GGA-PBE run on RbF [P6₃/mmc, #194], neutral F vacancy, 32-site supercell (remark: doubtful: the moment doesn't fit the electron count, so bands are partly filled on this k-mesh) finished: calculated largest eigenvalue gap in the neighborhood of the Fermi level = 4.160 eV, calculated highest occupied to lowest unoccupied eigenvalue gap = 0.000 eV; vs observed: undoped RbF (rock salt, Fm-3m): band gap 10.3 eV (mostly low-temperature values)
PET-OMat-S (machine-learned potential) run on CoFe [P-6m2], (11-20) surface, 4.8 Å film finished: surface energy = 2.33 J m-2
GGA-PBEsol run on GaAl₂AsSb₂ [Imm2, #44], (100) facet, 8.5 Å thick film finished: surface energy = 0.62 J m-2
HSE06@PBE run on LiGaSSe [Pmn2₁, #31] finished: calculated E_g^dir = 1.748 eV
GGA-PBE run on ZrSi2-type HfSi₂, (001) facet, 9.1 Å thick film finished: mean density of states in a window of roughly ±0.2 eV centred on E_F = 0.292 states/eV per atom
r²SCAN run on AuCu₂Sn₃ [P-1, #2], neutral interstitial N, 24-site supercell finished: mean density of states in a window of roughly ±0.4 eV centred on E_F = 0.329 states/eV per atom
GGA-PBEsol run on TiO2(B) [C2/m], (001) surface, 12.5 Å film finished: ionisation energy = 6.97 eV; vs observed: TiO2 (P42/mnm): ionisation energy 7.57 eV (single crystal, (001) face, UPS work function plus XPS valence-band edge)
PBE+D3 run on Bi₂Sb₂Se₃Te₃ [C2/m, #12], 2D sheet, 1 layer thick finished: ionisation energy = 5.36 eV
WC run on GaAl₃As₃Bi [R3m, #160], neutral Ga vacancy, 32-site supercell (remark: doubtful: the moment doesn't fit the electron count, so bands are partly filled on this k-mesh) finished: total spin moment per cell = 0.764 Bohr magnetons, largest on-site spin moment = 0.141 Bohr magnetons
r²SCAN run on InGa₂Al₂As₂P₃ [Cm, #8] (remark: doubtful: it includes the strain energy of another functional's geometry) finished: formation energy from the elements = -0.54 eV/atom
GGA-PBEsol run on SrPtSi [P2₁3, #198], (001) facet, 9.7 Å thick film finished: workfunction = 3.42 eV
PET-OMAD-S (machine-learned potential) run on Ge, (111) facet, 16.6 Å slab, dangling bonds saturated with H finished: surface energy referenced to the bulk and molecular H₂ = 0.280 J m-2
GGA-PBE run on rutile VO₂, (100) facet, 9.2 Å thick film finished: surface energy = 0.46 J m-2
optB88-vdW run on YLiSi [P-62m, #189], (10-10) facet, 6.0 Å thick film finished: surface energy = 1.45 J m-2
HSE06 run on Sn₃Ge₆Se₂S₄Te₃ [Cm, #8] (remark: doubtful: it includes the strain energy of another functional's geometry) finished: mixing energy relative to SnGe₂Se₂Te and SnGe₂S₂Te in the P3m1 structure = 1.676 meV per atom
GGA-PBEsol run on K₂PdF₄ [I4/mmm, #139], (001) facet, 6.4 Å thick film finished: workfunction = 2.90 eV
SevenNet-l3i5 (machine-learned potential) run on Ni₃Fe [Pmmn, #59], (100) facet, 4.0 Å thick film finished: surface energy = 1.82 J m-2
GGA-PBE run on hexagonal MoP (remark: doubtful: it includes the strain energy of another functional's geometry) finished: formation energy from the elements = -0.67 eV/atom
MACE-MPA-0 (machine-learned potential) run on ZrTa₃C₄ [Pm-3m, #221] finished: formation energy from the elements = -0.73 eV/atom
r²SCAN run on cubic spinel ZnGa₂O₄, neutral Zn vacancy, 28-site supercell finished: average outward movement of the atoms coordinating the defect site = 0.113 Å, maximum atomic displacement in the host lattice = 0.123 Å
PBE+D3(BJ) run on Pt₂SSe₃ [P-3m1, #164], neutral native S interstitial, 36-site supercell finished: mean density of states in a window of roughly ±0.4 eV centred on E_F = 0.238 states/eV per atom
PET-OMat-S (machine-learned potential) run on PtCu₂ [I4/mmm, #139], (100) facet, 5.5 Å thick film finished: surface energy = 1.67 J m-2
GGA-PBE run on FeO [P4₂/mmc, #131], (101) facet, 7.4 Å thick film (remark: not the ground state) finished: surface energy = 0.51 J m-2
PW91 run on Ga3AlO6 [R3], neutral Al vacancy, 40-atom cell finished: calculated largest eigenvalue gap in the neighborhood of the Fermi level = 2.762 eV, calculated highest occupied to lowest unoccupied eigenvalue gap = 0.000 eV; vs observed: Al0.5Ga1.5O3 (alloy, monoclinic beta, C2/m): band gap 5.15 eV (film, XPS energy loss onset)
GGA-PBEsol run on Pb₄Se₃S [Pm-3m, #221], Pb-site Bi (next to 6 Se), substituted fraction x = 1/16 finished: length of lattice vector a = 6.045 Å, average nearest-neighbor distance at the 6-coordinate dopant site = 2.972 Å, change in cell volume per atom = -0.193 %
HSE06@PBE run on orthorhombic ZnAs, (010) facet, 3.7 Å thick film finished: calculated E_g^dir = 1.914 eV
GGA-PBEsol run on WMoN₂ [P6₃/mmc, #194], neutral N vacancy, 32-site supercell (remark: doubtful: the average over energy may be far from the value at the Fermi level itself, and can even change the other way) finished: mean density of states in a window of roughly ±0.4 eV centred on E_F = 0.386 states/eV per atom
vdW-DF-C09 run on CuPt-ordered In2AsSb [R3m], (11-20) surface, 4.4 Å film finished: ionisation energy = 4.90 eV
r²SCAN run on ScZrGa₂Ge₂ [C2, #5], Sc-site Mn, substituted fraction x = 1/6 finished: mean density of states in a window of roughly ±0.4 eV centred on E_F = 0.415 states/eV per atom, degree of spin polarisation around E_F = 1.42 %, total spin moment per cell = 3.28 Bohr magnetons, largest on-site spin moment = 3.753 Bohr magnetons
MACE-MPA-0 (machine-learned potential) run on orthorhombic CaMnO₃, (100) facet, 8.0 Å thick film (remark: not the ground state) finished: surface energy = 0.94 J m-2
PBE+D3(BJ) run on BiSbSe2 [P3m1], neutral Se-on-Bi antisite (site 2 of 3), 36-atom cell (remark: doubtful) finished: total spin moment per cell = 0.333 Bohr magnetons, largest on-site spin moment = 0.065 Bohr magnetons
r2SCAN+D3(BJ)-ATM run on Sb₄As₃Br₃ [C2/m, #12], 2D sheet, 2 ML finished: conduction band minimum below the vacuum level = 4.97 eV